Simulation summary

With LAK, we obtain for TaNb$_2$ (Fmmm) (-0.8% equibiaxial strain in (001)) a computed E$_{gap}$ of 0.00 eV. Calculations on InAlPBi (P3m1) with revPBE+D3(BJ) yield a computed E$_{gap}$ of 0.00 eV. With r2SCAN, we obtain for Ni$_4$AgAuSn$_2$ (R3m) a computed E$_{gap}$ of 0.00 eV. Experimentally, unstrained InP (F-43m) has a band gap of 1.35 eV (300 K). With RPBE, we obtain for zinc-blende InP (F-43m) (-2% uniaxial strain along [111]) a computed E$_{gap}$ of 0.42 eV. With r2SCAN, we obtain for AlTaO$_4$ (I$\bar{4}$m2) (-1% equibiaxial strain in (001)) a computed E$_{gap}$ of 2.73 eV. Experimentally, unstrained BiSBr (Pnma) has an optical gap of 1.96 eV (optical absorption). Calculations on demicheleite-(Br) (BiSBr) (Pnma) (+2.4% uniaxial strain along [010]) with PBE+D3(BJ) yield a computed E$_{gap}$ of 1.80 eV. Calculations on ordered W$_{0.5}$Mo$_{0.5}$O$_3$ (P2$_1$) (+1% equibiaxial strain in (001)) with PBE0@PBE yield a computed E$_{gap}$ of 3.47 eV. With GFN1-xTB (tight binding), we obtain for a two-dimensional structure of ordered W$_{0.5}$Mo$_{0.5}$S$_2$ (+2.25% equibiaxial in-plane strain) a computed E$_{gap}$ of 1.24 eV. Calculations on Pt2TlZn (P4/mmm) with LDA yield a computed E$_{gap}$ of 0.00 eV. With PBEsol, we obtain for AlGa$_3$N$_2$P$_2$ (P3m1) (+0.8% equibiaxial strain in (0001)) a computed E$_{gap}$ of 0.00 eV. In experiments on PbS0.5Se0.5 (alloy, Fm-3m), the band gap is 0.33 eV (300 K). With HSE06@PBE, we obtain for ordered PbS$_{0.5}$Se$_{0.5}$ (P4/nmm) a computed E$_{gap}$ of 0.67 eV. With HSE03, we obtain for a two-dimensional structure of FeI$_2$ (-2.4% equibiaxial in-plane strain) a computed E$_{gap}$ of 0.00 eV.